Simulation summary

compound  space group  system  theory  V/N [Å³/atom]  experiment
Ir6Pt  R-3m  under uniaxial strain of -0.5% in the [0001] direction  DFT (PBE)  14.6  -
WC-type NbN  -  -  PET-OMAD-S (machine-learned potential)  10.7  volume 10.44 Å³/atom (diffraction)
rhombohedral Bi  R-3m  under uniaxial strain of +1.5% in the [1-100] direction  MACE-MPA-0 (machine-learned potential)  37.0  unstrained Bi (R-3m): volume 35.38 Å³/atom (diffraction)
Eu2MgSi2O7  P-421m  -  PBE+U  14.3  volume 13.84 Å³/atom (293 K, diffraction)
MgInAlO4  Imma  -2.25% biaxial strain in the (001) plane  MACE-MPA-0 (machine-learned potential)  11.2  -
In3Ga2Al2As7  R3m  +0.5% biaxial strain in the (0001) plane  DFT (PBEsol)  25.2  -
HfSiO4  Pmn21  -  DFT (PBEsol)  10.1  HfSiO4 (I41/amd): volume 10.73 Å³/atom (diffraction)
In3AlN4  C2/m  under uniaxial strain of +1% in the [010] direction  GFN1-xTB (tight binding)  13.4  -